AlN (F-43m) by DFT-HSE06 → calculated minimum vertical gap between the valence and conduction bands 5.58 eV, ρ 3.27 g cm⁻³, E<sub>compound</sub> − E<sub>competing</sub> phases 26 meV/atom [experiment: AlN (2H, P63mc): density = 3.26 g/cm³; AlN (F-43m): smallest direct gap = 5.93 eV (film, spectroscopic ellipsometry)]
NaInSb<sub>2</sub> (Pca2<sub>1</sub>) by DFT-HSE06 → calculated minimum vertical gap between the valence and conduction bands 1.37 eV